formula  space group  system  observed  theory  remark  result
zinc-blende ZnS  F-43m  -1% uniaxial strain along [111]  unstrained ZnS (F-43m): electronic permittivity 5.13, refractive index 2.37 (at 589 nm); unstrained ZnS (wurtzite, P63mc): size of the birefringence 0.004 (single crystal, at 1400 nm)  DFT-PBEsol  -  lowest optical phonon at the zone centre (negative if imaginary) 282.2 cm⁻¹; mean electronic relative permittivity 6.064; long-wavelength refractive index (mean over directions) 2.462; birefringence (extraordinary less ordinary index) -0.014
BaSrMnWO₆  F-43m  at 4 GPa  -  DFT-PBEsol  doubtful  volume 12.2 Å³/atom
InGa₃S₄  P3m1  on the lattice of InGa3Se4  -  PBE+D3(BJ)  -  mean distance to the nearest neighbour 2.453 Å; mean distance from the S site to its 3 nearest neighbours 2.453 Å
SrPt2As2  P4/nmm  +1.5% biaxial strain in the (001) plane  -  MACE-MPA-0 (machine-learned potential)  -  energy relative to the unstrained cell 2.599 meV/atom; mean in-plane stress, positive in tension 1.343 GPa
Sn₃SiGe₄  P-43m  -  -  PET-MAD-S 1.6 (machine-learned potential)  -  volume 26.9 Å³/atom
CuTe₂Br  P2₁/c  on the lattice of CuTe2I  unstrained CuTe2Br (P21/c): optical gap 1.2 eV (single crystal, 298 K, spectral reflectance)  r2SCAN+D4  -  theoretical smallest direct gap 0.874 eV
TiSiCSn  Pmm2  -  -  DFT-PBE  -  density of states within about 0.2 eV of the Fermi level 0.644 states/eV per atom; mean Fermi velocity 2.586 10⁵ m/s; spin polarisation near the Fermi level 5.49 %; largest spin moment on one atom 0.775 μB
Cu₂SiPAs  P4mm  -  -  PET-OMat-S (machine-learned potential)  -  lowest optical phonon at the zone centre (negative if imaginary) -33.05 cm⁻¹
Cs₃LiCrO₄  C2/c  -  -  PBE+U  -  formation energy -1.71 eV/atom
BaSrTi₂O₆ (BST50)  Amm2  +2.4% biaxial strain in the (001) plane  -  DFT-PBEsol  -  energy relative to the unstrained cell 15.00 meV/atom; mean in-plane stress, positive in tension 7.815 GPa
In3Al2GaSe4Te2  -  sheet, +0.75% uniaxial strain along a shortest lattice vector  -  DFT-PBEsol  -  ionization potential 5.60 eV
MgCu2-type ZrZn₂  -  -1% uniaxial strain along [001]  unstrained ZrZn2 (cubic, Fd-3m): density 7.16 g/cm³  DFT-PBEsol  -  density 7.720 g/cm³; mean distance to the nearest neighbour 2.703 Å; shortest distance from Zr to its first shell of neighbours 2.989 Å; longest distance from Zr to its first shell of neighbours 3.142 Å
MoWO₆  P4mm  -  -  PET-MAD-S 1.6 (machine-learned potential)  -  volume 14.1 Å³/atom
BiSbSeTe₂  P2₁/m  +2.4% biaxial strain in the (010) plane  -  PBE+D3(BJ)  without LO-TO splitting  highest zone-center phonon 169 cm-1
Ba₂ZrTiO₆  Fm-3m  -  -  DFT-r2SCAN  -  volume 13.7 Å³/atom
CoCrO₄ (cobalt chromate)  Pnma  +3% shear strain between [001] and [100]  -  DFT-PBEsol  -  largest spin moment on one atom 0.622 μB; energy relative to the unstrained cell 1.649 meV/atom; shear stress 1.723 GPa